formula	space group	case	observed	method	result
w-BN	P63mc	+1% biaxial strain in the (10-10) plane	-	GFN1-xTB (tight binding)	energy relative to the unstrained cell 3.642 meV/atom; mean in-plane stress, positive in tension 9.743 GPa
PdAg2P2O7	No. 15	-1% equibiaxial strain in (010)	unstrained PdAg2P2O7 (C2/c): volume = 13.71 Å³/atom (293 K, diffraction)	PBE	volume 14.4 Å³/atom
tetragonal CuMnAs	P4/nmm	-	-	PBE	volume 14.5 Å³/atom
Be3Zn3S4Se2	Cm	+1% uniaxial strain along [001]	-	PBE	hole mass (harmonic mean over directions) 0.424 m_e; energy relative to the unstrained cell 0.604 meV/atom; uniaxial stress, positive in tension 1.148 GPa
Sn3GeO8	No. 3	-	-	rigid-ion Morse (force field)	volume 11.2 Å³/atom
TiTaSi	No. 216	-	-	MS2	net magnetic moment 0.85 μB/atom
chromium diantimonide (CrSb2)	No. 43	-	CrSb2 (I4/mcm): saturation moment per atom = 0.4 μB (saturation moment)	r2SCAN	net magnetic moment 0.00 μB/atom
AlVO3	No. 155	+1.5% equibiaxial strain in (0001)	-	PBEsol	net magnetic moment 0.40 μB/atom
PbMnIn2Te4	No. 121	-	-	LAK	calculated band gap 0.00 eV
wurtzite beryllium sulfide	-	-	-	PBE	volume 14.5 Å³/atom
SnZnTi4N2	No. 187	+0.5% equibiaxial strain in (0001)	-	LDA	density of states within about 0.2 eV of the Fermi level 0.569 states/eV per atom; energy relative to the unstrained cell 0.402 meV/atom; mean in-plane stress, positive in tension 1.424 GPa
Hf2MoTi	No. 225	-	-	PET-OMat-S (machine-learned potential)	shear modulus (Hill average) 21.64 GPa; Young's modulus (Hill average) 61.15 GPa; elastic constant C11 132.1 GPa; elastic constant C12 110.1 GPa; elastic constant C44 33.95 GPa; Poisson's ratio (Hill average) 0.413